DFT results

EAM (force field) run on W2Mo intermetallic [C2/m], (100) slab, film thickness 9.5 Å finished: surface formation energy = 2.68 J/m²
rev-vdW-DF2 run on 3R-WS2 [R3m] finished: cell volume per atom = 18.0 A^3/atom [observed: volume 17.74 Å³/atom (diffraction)]
DFT-PBE run on B2 CsH (110) surface, film thickness 8.2 Å finished: EA = 0.79 eV
DFT-PBEsol run on CdZnSeTe [R3m] finished: formation enthalpy = -0.49 eV atom⁻¹
DFT (LDA) run on Hf3Rh3Si2Ge [P-6] (remark: doubtful: it includes the strain energy of another functional's geometry) finished: formation energy referenced to the P-62m phases of HfRhGe and HfRhSi = -10.37 meV per atom
PBE+D3(BJ) run on WVS4 (tungsten vanadium sulfide) [P-6m2], Vac_W×, 24-atom simulation cell finished: density of electronic states g(E) within roughly 0.4 eV on either side of the Fermi level = 0.595 states/eV per atom, spin polarization near the Fermi level = -6.23 %, M_tot per cell = 2.837 μB, largest local spin magnetic moment μ_spin = 0.577 μB
PET-OMat-S+D3(BJ) (machine-learned potential) run on CsRb3WSeO6 [P3] finished: elastic stiffness constant C44 = 5.28 GPa, largest normal-mode wavenumber at the simulation cell's Brillouin-zone center = 868.5 cm^-1, formation energy referenced to the P3 phases of Cs4WSeO6 and Rb4WSeO6 = 5.910 meV per atom, Hill-averaged Poisson ratio = 0.356, longitudinal sound speed in the polycrystalline material = 2.647 km s⁻¹, transverse acoustic velocity v_T in polycrystalline form = 1.253 km s⁻¹
DFT-PBE run on perovskite YTiO3 [Pnma], (100) surface, 5.7 Å film finished: mean NN distance = 1.976 Å, film thickness (nucleus to nucleus) = 4.675 Å, separation of the closest pair of atoms = 1.838 Å
PET-OMAD-S (machine-learned potential) run on BeZnSnGeP4 [I-4] finished: cell volume per atom = 19.6 A^3/atom
DFT-PBEsol run on CdGa2O4 spinel, H_i×, 28 atoms per supercell, pure elements as reference finished: E_f = 1.36 eV
PET-MAD-S 1.6 (machine-learned potential) run on Cd5S2SeTe2 (11-20) surface [R3m], film thickness 8.7 Å finished: surface formation energy = 0.28 J/m²
DFT (LDA) run on Hf6S10TeSe, 2D sheet (remark: doubtful: it includes the strain energy of another functional's geometry) finished: formation enthalpy = -1.52 eV atom⁻¹
DFT-PBEsol run on BaAl2Te4 (barium aluminum telluride) [I422] finished: formation enthalpy = -0.85 eV atom⁻¹
SevenNet-0 (machine-learned potential) run on ReWS3Se [P3m1] (remark: doubtful: it includes the strain energy of another functional's geometry) finished: formation energy referenced to the P3m1 phases of W2S3Se and Re2S3Se = 19.88 meV per atom
DFT (r2SCAN) run on AlZr2NbO8 [I-4] finished: unit-cell edge length a = 4.950 Å, unit-cell parameter c = 10.45 Å, density = 5.584 g/cc, mean NN distance = 1.892 Å, mean bond length at the Zr site for 8-fold coordination = 2.208 Å
DFT-PBEsol run on ZrGeSb [P4/nmm], Zr_i×, 24 atoms per supercell, pure elements as reference finished: E_f = 2.08 eV
DFT (r2SCAN) run on B11 ZrAg [P4/nmm], V_Ag×, 32-atom simulation cell finished: average nearest-neighbor outward relaxation at the defect site = -0.027 Å, maximum atomic displacement in the host lattice = 0.069 Å
DFT-PBEsol run on AuIn2 [Fm-3m], neutral Au interstitial, 24-atom cell finished: density of electronic states g(E) within roughly 0.4 eV on either side of the Fermi level = 0.312 states/eV per atom
DFT-PBEsol run on Ca4SbAsSe [P3m1] finished: largest normal-mode wavenumber at the simulation cell's Brillouin-zone center = 231.5 cm^-1
DFT-PBEsol run on HfSiO4 [Cmmm] finished: cell volume per atom = 10.2 A^3/atom [observed: HfSiO4 (I41/amd): volume 10.73 Å³/atom (diffraction)]
DFT-PBEsol run on GaAl2B3N6 [Cm], V_B× (site 3 of 3), 36 atoms per supercell, pure elements as reference finished: E_f = 5.87 eV
DFT-PBE run on CSi2 (110) surface [Imma], film thickness 5.1 Å finished: IP = 4.22 eV
DFT-PBE run on InGa4AlN6 (indium gallium aluminum nitride) [P3m1], O_N (site 5 of 6), 1-in-24 replacement finished: unit-cell edge length a = 3.265 Å, unit-cell parameter c = 16.07 Å, average nearest-neighbor distance at the 4-coordinate dopant site = 2.037 Å, relative change in mean atomic volume = 0.800 %
PET-OMat-S+D3(BJ) (machine-learned potential) run on BiSbTe3 [R3m], 2D sheet, 2-layer slab finished: cleavage energy = 0.40 J/m²
PW91 run on CaAg3 intermetallic [Pm-3m] (remark: doubtful) finished: density of electronic states g(E) within roughly 0.4 eV on either side of the Fermi level = 0.446 states/eV per atom
revPBE run on Al4SbAs3 [P-43m] finished: hole conductivity effective mass (directional harmonic mean) = 0.200 m₀
DFT-PBEsol run on CSi7 (11-20) surface [R3m], film thickness 7.3 Å finished: E_vac − E_F = 4.98 eV
rSCAN run on ScRh3B [Pm-3m], neutral Rh-on-Sc antisite, 40-atom cell, from the pure elements (remark: doubtful: it includes the strain energy of another functional's geometry) finished: E_f = 5.76 eV
DFT-PBEsol run on FeCo2Ni3Pd2 intermetallic [Pm] finished: mean bond length at the Ni site for 12-fold coordination = 2.549 Å, mean bond length at the Pd site for 12-fold coordination = 2.548 Å
PBE0@PBE run on K2Sn2AsSb [P3m1], (11-20) surface, 6.5 Å film finished: EA = 2.47 eV
DFT (r2SCAN) run on Ga2AlPSb2 [P3m1], V_Sb× (next to 3 Al and 1 Ga), 24-atom simulation cell finished: density of electronic states g(E) within roughly 0.4 eV on either side of the Fermi level = 0.116 states/eV per atom
DFT-PBEsol run on Pd7Se2 (palladium selenide) [P21/c], (010) slab, film thickness 10.7 Å finished: surface formation energy = 1.26 J/m²